| Crystal | Space group | System | Theory | Remark | Result | lab value |
|---|---|---|---|---|---|---|
| rhombohedral BS | - | - | PBE0 | - | calculated bandgap energy 3.7 eV | band gap 3.1 eV (rhombohedral layered r-BS, powder, 300 K, UV-visible absorption spectroscopy) |
| orthorhombic In2 La1 Pd1 Si1 | Imm2 | - | r²SCAN | - | volume per atom 22 Å³/atom | - |
| orthorhombic Cu3 Ru3 W2 | Amm2 | - | r²SCAN | - | total EPC strength λ 0.474; conduction-electron mean free path at room temperature 4.316 nm | - |
| trigonal S5 Se1 Sn3 | P3m1 | - | rVV10 | doubtful: it relaxed to a cell whose proportions differ from the given one's by over 8% | formation enthalpy -0.2 eV/atom | - |
| orthorhombic Ag1 O2 Sr1 | Cmmm | - | SG4 | - | mean density of states in a window of roughly ±0.2 eV centred on E_F 0.179 states/eV per atom | - |
| tetragonal Al1 Ir2 Y1 Zr1 | I-4m2 | uniaxial [001] strain of -2.4% | HSE | - | mean density of states in a window of roughly ±0.2 eV centred on E_F 0.627 states/eV per atom; uniaxial stress σ (positive in tension) -3.435 GPa | - |
| orthorhombic As3 S1 Sc1 Y3 | Amm2 | - | DFT-LDA | - | mean density of states in a window of roughly ±0.4 eV centred on E_F 0.252 states/eV per atom | - |
| trigonal I6 Mn1 Sr2 | P-31m | - | rVV10 | - | shear modulus (VRH average) 6.85 GPa; E_VRH 17.92 GPa; elastic constant C11 31.84 GPa; elastic constant C12 10.52 GPa; elastic constant C13 9.18 GPa; elastic constant C33 21.76 GPa | - |
| triclinic Ag1 Hg1 Li1 Se3 Si1 Te1 | P1 | - | GGA-PBEsol | - | volume per atom 26 Å³/atom | - |
| cubic Ru2 Si1 | Fm-3m | under 4 GPa pressure | DFT-LDA | - | lowest zone-center optical phonon frequency (negative if imaginary) 202.3 1/cm | - |
| tetragonal Cl2 F4 K2 S1 | I4/m | - | HSE03 | - | calculated direct band gap 2.781 eV | - |
| hexagonal Ag4 Al2 Hf1 Ti1 | P-6m2 | - | GGA-PBEsol | - | incompressibility 127 GPa | - |